crystal, space group, case, measured, theory, theoretical electronic band gap [eV]
monoclinic ordered Ga0.5Al0.5N, Cm, (001) in-plane biaxial strain of -0.8%, -, HSE06@PBE, 4.35
trigonal ordered Sn0.5Si0.375Ge0.125, P3m1, (0001) in-plane biaxial strain of -0.75%, -, optB88-vdW, 0.17
VW3O8, Pmmm, -, -, mBEEF, 0.00
monoclinic Zn2Ba, C2/c, -, -, HSEsol, 0.00
hexagonal Fe6BSi2, P-62m, (0001) in-plane biaxial strain of -1.5%, -, r²SCAN, 0.00
orthorhombic AlCu3Nb, Cmcm, -, -, r²SCAN, 0.00
vacancy-ordered double perovskite PtCs2Cl6, -, uniaxially strained by +1.6% along [110], unstrained PtCs2Cl6 (Fm-3m): optical gap 2.16 eV (powder), evGW0@r2SCAN, 5.05
orthorhombic GeH3Cl, Cmc21, -, -, DD-RSH-CAM, 8.35
triclinic WFeO4, P-1, at the lattice parameters of CuWO4, -, BLYP, 0.00
tetragonal MnK2Br4, I4/mmm, at the lattice parameters of Rb2MnBr4, -, DD-RSH-CAM, 5.25
tetragonal Ni4CoFe3, P4/mmm, at the lattice parameters of Fe3CoPt4, -, r²SCAN, 0.00
monoclinic SiSSe, P21/c, uniaxially strained by +2% along [001], -, r2SCAN+D3(BJ), 3.04
cubic SnC2N4, Pn-3m, -, -, r2SCAN+rVV10, 4.16
monoclinic AgNCO, P21/m, under 1.5 GPa, -, evGW@r2SCAN, 5.86
tetragonal Al2Cu4NbTi, P4/mmm, (001) in-plane biaxial strain of +1%, -, PBEsol+DMFT, 0.00
VMo3B4, Cmc21, Cmc21 order with 50% unlike pairs, -, r2SCAN-L, 0.00